{"formula": "Al4As2PSb", "sg": "I-42m", "xc": "GGA-PBE", "V/N [Å^3/atom]": 24.4}
{"formula": "HgSSeZn", "sg": "P3m1", "xc": "GGA-PBE", "mass per unit volume [g/cm3]": 6.200, "average distance from each atom to its closest neighbor [Å]": 2.451, "lattice parameter along the a axis [Å]": 4.140, "unit-cell edge length c [Å]": 6.803, "⟨d⟩ from the Hg site to its 4 NNs [Å]": 2.607}
{"formula": "Cu2GaInO4", "sg": "P-6m2", "case": "uniaxial strain ε = +0.75% along [0001]", "xc": "GGA-PBE", "strain-induced change in total energy [meV atom⁻¹]": 0.640, "σ (uniaxial, tension positive) [GPa]": 2.213}
{"formula": "CTeTiZn", "sg": "R3m", "xc": "GGA-PBE", "elastic stiffness c44 [GPa]": 6.89}
{"formula": "HfO8TiZr2", "sg": "Cmm2", "xc": "GGA-PBEsol", "hole effective mass (harmonic mean over directions) [m_0]": 2.080}
{"formula": "KLaO6RuSn", "sg": "F-43m", "xc": "r²SCAN", "net magnetic moment μ [μB per atom]": 0.20}
{"formula": "TaNb2C3", "sg": "Cm", "xc": "SevenNet-0 (machine-learned potential)", "frequency of the lowest Γ-point optical mode (negative values denote imaginary frequencies) [cm⁻¹]": 82.82}
{"formula": "AlGaO3", "sg": "Cm", "case": "-3% (001) biaxial strain", "xc": "PET-OMAD-S (machine-learned potential)", "strain-induced change in total energy [meV atom⁻¹]": 18.42, "average in-plane stress (tensile positive) [GPa]": -9.633}
{"formula": "Pb3Se2SnTe2", "sg": "C2/m", "xc": "r²SCAN", "⟨d⟩ from the Pb site to its 6 NNs [Å]": 3.183}
{"formula": "Co8Fe2MnNi", "sg": "Cmm2", "case": "-1.2% (001) biaxial strain", "xc": "MEAM (force field)", "strain-induced change in total energy [meV atom⁻¹]": 2.430, "average in-plane stress (tensile positive) [GPa]": -2.938}
{"formula": "Ca2NH", "sg": "P-3m1", "case": "on the lattice of Ca2NF", "xc": "PBE+D3(BJ)", "calculated energy gap [eV]": 1.76}
{"formula": "Se4SnTa", "case": "nanosheet, under an in-plane biaxial strain of +1%", "xc": "AM05", "work function [eV]": 5.37}
{"formula": "GaIn5Se6", "case": "nanosheet", "xc": "BLYP", "remark": "doubtful", "valence band maximum below the vacuum level [eV]": 5.66}
{"formula": "wurtzite aluminum antimonide", "xc": "GGA-PBEsol", "V/N [Å^3/atom]": 29.3, "experiment": "AlSb (F-43m): volume = 28.86 Å³/atom (diffraction)"}
{"formula": "AlMn2Sb", "sg": "P2_1", "case": "ε = +2% along [001], all other strain components zero", "xc": "GGA-PBE", "net magnetic moment μ [μB per atom]": 1.07}
{"formula": "SbTe2", "sg": "P-3m1", "case": "using the NiTe2 cell parameters", "xc": "rev-vdW-DF2", "mean density of states in a window of roughly ±0.2 eV centred on EF [states/eV per atom]": 0.465, "Fermi velocity averaged over the Fermi surface [10⁵ m/s]": 11.52}